Computed values

| Compound | Space group | Case | Method | Remark | Volume [Å³ per atom] | experiment |
|---|---|---|---|---|---|---|
| orthorhombic ordered Zr0.5Ti0.5Ge | Amm2 | uniaxial strain ∥ [100]: +0.75% | DFT-PBE | - | 17.8 | - |
| orthorhombic CSi2O6 | C222 | pressurized to 2 GPa | CHGNet 0.3.0 (machine-learned potential) | - | 11.8 | - |
| In4Se3S | P-3m1 | P-3m1 order with 0% unlike pairs | r²SCAN+D3(BJ) | - | 28.8 | - |
| BaMnSn2 | I4/mmm | - | DFT-PBEsol | - | 29.3 | - |
| tetragonal NaInO | P4/mmm | biaxially strained by +1% in the (001) plane | DFT-PBEsol | - | 16.9 | - |
| rhombohedral ordered InGa0.5Al0.5O3 | R3 | uniaxial strain ∥ [0001]: +1% | DFT-PBEsol | - | 10.7 | - |
| orthorhombic CoFe2 | Fmmm | biaxially strained by +1.5% in the (010) plane | MEAM (force field) | - | 11.7 | - |
| monoclinic ordered Hf0.25Ti0.75O2 | P2/c | P2/c configuration, 50% heteroatomic pairs | SevenNet-0+D3(BJ) (machine-learned potential) | - | 12.2 | - |
| orthorhombic TiNbSe4 | Pmn21 | - | MACE-MPA-0 (machine-learned potential) | - | 22.1 | - |
| trigonal SnTiTe4 | P3m1 | - | r²SCAN+rVV10 | - | 30.5 | - |
| trigonal PtCs2C2 | P-3m1 | - | SCAN | - | 28.9 | volume = 28.71 Å³/atom (diffraction) |
| triclinic CdBaAs2O7 | P-1 | biaxially strained by +3% in the (001) plane | DFT-PBEsol | - | 15.1 | - |
| tetragonal SiC3 | P-4m2 | biaxially strained by +1.5% in the (001) plane | TPSS | - | 8.3 | - |
| tetragonal SnCdO2 | P4mm | pressurized to 1 GPa | r²SCAN+D3(BJ) | - | 16.2 | - |
| tetragonal AgCo2Ir | P4/mmm | - | DFT-PBEsol | - | 13.0 | - |
| Zr6CoAl2 | P-62m | +4.5% uniaxial strain along [11-20] | EAM (force field) | doubtful: it relaxed to a cell whose proportions differ from the given one's by over 8% | 20.7 | - |